crystal & space group & system & experimental value & functional & remark & computed bandgap [eV] \\
\hline
strontium lead titanium oxide (Sr$_{2}$PbTiO$_{6}$) & P4/mmm & - & - & PBEsol & - & 0.44 \\
1T-SnSSe & - & - & SnSSe (alloy, P-3m1): band gap 1.59 eV (nanostructure, diffuse reflectance) & GW (G0W0@PBE) & - & 1.36 \\
scandium gallium aluminum nitride (ScGaAlN$_{3}$) & P3m1 & - & - & GW (G0W0@LDA) & - & 2.61 \\
SnO2 & Fd-3m & - & SnO2 (phase not stated): band gap 3.6 eV (bulk, approximate) & GW (G0W0@PBE) & - & 3.90 \\
SnGeO4 & Cmmm & +1.5% uniaxial strain along [100] & - & LAK & - & 1.97 \\
barium silver zirconium telluride (BaAg$_{2}$ZrTe$_{4}$) & Cmm2 & 4 GPa & - & HSE06@PBE & - & 1.41 \\
indium lead telluride (InPbTe) & R$\bar{3}$m & 4.5 GPa & - & rev-vdW-DF2 & - & 0.00 \\
CdMnTe2 & R3m & -2.25% uniaxial strain along [11-20] & unstrained CdMnTe2 (alloy, F-43m): band gap 2.1 eV (293 K, optical absorption edge) & LDA & not the ground state & 0.35 \\
intermetallic Y$_{3}$Hf$_{3}$CoHg$_{2}$ & Amm2 & uniaxial strain ε = -0.8% along [010] & - & r2SCAN & - & 0.00 \\
ordered Hf$_{0.25}$Zr$_{0.75}$Se$_{2}$ & P$\bar{3}$m1 & - & - & HSE06+D3(BJ)-ATM & doubtful: the step to a band edge, which was taken from another method's bands, may not hold here & 0.66 \\
SiO2 & P213 & - & SiO2 (hexagonal, P3121): band gap 8.9 eV (direct) & WC & - & 5.71 \\
intermetallic ScZr$_{2}$V & Pmm2 & - & - & PBE & - & 0.00 \\